Computed values

Within r2SCAN, CuMoF6 (R-3) is found to have a density of states within about 0.2 eV of the Fermi level of 0.511 states/eV per atom, a spin polarisation near the Fermi level of 100 % and a largest spin moment on one atom of 1.310 μB.

FeCo (C2/m, no. 12) was studied in LDA, where its density of states within about 0.2 eV of the Fermi level equals 1.860 states/eV per atom, its mean Fermi velocity equals 2.205 10⁵ m/s and its largest spin moment on one atom equals 0.001 μB. In the lab, FeCo (Pm-3m) shows an ordered moment of 2.9 μB (for Fe, ordered alloy, neutron diffraction and magnetometer).

Zn$_3$NiLa$_2$ (Pmm2, no. 25) was studied in rMS-RPBEl, where its density of states within about 0.2 eV of the Fermi level equals 0.802 states/eV per atom.

Within GAM, SnInNb$_4$C$_2$ (P$\bar{6}$m2, no. 187) is found to have a density of states within about 0.2 eV of the Fermi level of 0.474 states/eV per atom.

GaCo$_4$Fe (C2/m, no. 12) was studied in PBEsol, where its density of states within about 0.2 eV of the Fermi level equals 1.010 states/eV per atom, its spin polarisation near the Fermi level equals -59.61 % and its largest spin moment on one atom equals 2.607 μB.

Within PBEsol, Li$_7$Au$_3$ (C2/m, no. 12) (lattice parameters set to Au$_3$Ag$_7$ values) is found to have a density of states within about 0.2 eV of the Fermi level of 0.374 states/eV per atom, a shear modulus (Hill average) of 13.03 GPa, a Young's modulus (Hill average) of 33.03 GPa, a Poisson's ratio (Hill average) of 0.267, a longitudinal speed of sound in a polycrystal of 2.541 km/s and a transverse speed of sound in a polycrystal of 1.433 km/s.

BiNbTi$_2$Zr$_4$ (Amm2, no. 38) was studied in HSE12s, where its density of states within about 0.2 eV of the Fermi level equals 0.727 states/eV per atom.

Within LDA, Heusler AlCo$_2$Ti (Fm$\bar{3}$m, no. 225) is found to have a density of states within about 0.2 eV of the Fermi level of 0.750 states/eV per atom, a mean Fermi velocity of 2.542 10⁵ m/s, a spin polarisation near the Fermi level of 23.73 % and a largest spin moment on one atom of 0.387 μB. Experimentally, AlCo2Ti (Fm-3m) has an ordered moment of 0.35 μB (for Co).

MoP2 (Cmc21) (+0.8% biaxial strain in the (001) plane) was studied in AM05, where its density of states within about 0.2 eV of the Fermi level equals 0.180 states/eV per atom.

Within PBEsol, SnFe$_3$ (P6$_3$/mmc, no. 194) is found to have a density of states within about 0.2 eV of the Fermi level of 0.660 states/eV per atom, a spin polarisation near the Fermi level of -7.63 % and a largest spin moment on one atom of 2.239 μB. Experiment gives it an ordered moment of 2.2 μB (for Fe, saturation magnetisation).

Within HSE06, AlCu$_2$AgTe$_4$ (I$\bar{4}$2m, no. 121) is found to have a density of states within about 0.2 eV of the Fermi level of 0.547 states/eV per atom.

Fe$_4$VTi$_3$ (P4/mmm, no. 123) was studied in r2SCAN, where its density of states within about 0.2 eV of the Fermi level equals 0.786 states/eV per atom.

Within EV93, Co$_4$Fe$_3$Si$_2$ (P$\bar{3}$m1, no. 164) is found to have a density of states within about 0.2 eV of the Fermi level of 0.466 states/eV per atom, a spin polarisation near the Fermi level of -11.16 % and a largest spin moment on one atom of 2.787 μB.

Fe$_2$YN$_6$ (P6/mmm, no. 191) was studied in WC (remark: doubtful), where its density of states within about 0.2 eV of the Fermi level equals 0.278 states/eV per atom.

Within r²SCAN+SOC, Lu$_3$CAs (Cmcm, no. 63) is found to have a density of states within about 0.2 eV of the Fermi level of 0.603 states/eV per atom.

Within HSE06, CoMn$_3$ (P6$_3$/mmc, no. 194) (P = 2 GPa) is found to have a density of states within about 0.2 eV of the Fermi level of 0.779 states/eV per atom.

AlCu$_3$Ag$_4$ (I4/mmm, no. 139) (lattice parameters set to Pt$_4$Cu$_3$Al values) was studied in PBEsol, where its density of states within about 0.2 eV of the Fermi level equals 0.305 states/eV per atom, its shear modulus (Hill average) equals 39.87 GPa, its Young's modulus (Hill average) equals 111.8 GPa, its elastic constant C11 equals 244.2 GPa, its elastic constant C12 equals 144.6 GPa and its elastic constant C13 equals 185.6 GPa.

Ta$_3$Ti (Fm$\bar{3}$m, no. 225) was studied in LDA, where its density of states within about 0.2 eV of the Fermi level equals 1.646 states/eV per atom and its mean Fermi velocity equals 4.433 10⁵ m/s.

Co$_2$CaGe$_2$ (I4/mmm, no. 139) was studied in HISS, where its density of states within about 0.2 eV of the Fermi level equals 0.196 states/eV per atom.

Within r2SCAN, InCuO$_2$ (C2, no. 5) (lattice parameters set to CuGaO$_2$ values) is found to have a density of states within about 0.2 eV of the Fermi level of 0.154 states/eV per atom.

Within HSE06, Al$_6$Ag$_2$NiCo (Amm2, no. 38) is found to have a density of states within about 0.2 eV of the Fermi level of 0.187 states/eV per atom.

Within r2SCAN, Cu$_2$LuSi (Cmcm, no. 63) ((100) plane strained biaxially by +1%) is found to have a density of states within about 0.2 eV of the Fermi level of 0.361 states/eV per atom, an energy relative to the unstrained cell of 1.176 meV/atom and a mean in-plane stress, positive in tension of 2.013 GPa.

Within PBEsol, Sb$_2$Te$_3$ (I4$_1$md, no. 109) is found to have a density of states within about 0.2 eV of the Fermi level of 0.208 states/eV per atom.

Co$_2$Fe$_3$Mn$_2$ (Cm, no. 8) (under +1.8% shear between [010] and [001]) was studied in HSE06, where its density of states within about 0.2 eV of the Fermi level equals 0.274 states/eV per atom, its spin polarisation near the Fermi level equals -31.19 % and its largest spin moment on one atom equals 3.579 μB.

γ-CuTi (P4/nmm, no. 129) (under +1.5% shear between [110] and [001]) was studied in SOGGA, where its density of states within about 0.2 eV of the Fermi level equals 0.599 states/eV per atom, its mean Fermi velocity equals 3.889 10⁵ m/s, its energy relative to the unstrained cell equals 0.959 meV/atom and its shear stress equals 1.493 GPa.

BaSrMg2Si2 (P4mm) was studied in HSE06, where its density of states within about 0.2 eV of the Fermi level equals 0.050 states/eV per atom.

Within r2SCAN, KMn2F7 (Cmmm) is found to have a density of states within about 0.2 eV of the Fermi level of 0.071 states/eV per atom, a spin polarisation near the Fermi level of 100 % and a largest spin moment on one atom of 3.446 μB.

Within PBEsol, Ni$_2$Ir$_3$ (I4/mmm, no. 139) is found to have a density of states within about 0.2 eV of the Fermi level of 1.326 states/eV per atom.

Within PBEsol, Co$_7$Rh (P$\bar{6}$m2, no. 187) is found to have a density of states within about 0.2 eV of the Fermi level of 0.947 states/eV per atom, a spin polarisation near the Fermi level of -41.43 %, a shear modulus (Hill average) of 118.8 GPa, a Young's modulus (Hill average) of 306.6 GPa, an elastic constant C11 of 405.6 GPa and an elastic constant C12 of 181.3 GPa.

Within PBEsol, BaSrNi6 (R-3m) is found to have a density of states within about 0.2 eV of the Fermi level of 0.940 states/eV per atom.

Within r²SCAN+rVV10, Zn$_6$CuIr (Pmm2, no. 25) is found to have a density of states within about 0.2 eV of the Fermi level of 0.277 states/eV per atom.

Mg$_5$Eu (C2/m, no. 12) was studied in HSE12s, where its density of states within about 0.2 eV of the Fermi level equals 0.442 states/eV per atom, its spin polarisation near the Fermi level equals 11.40 %, its largest spin moment on one atom equals 7.164 μB and its energy relative to the P6/mmm structure equals 74.57 meV/atom.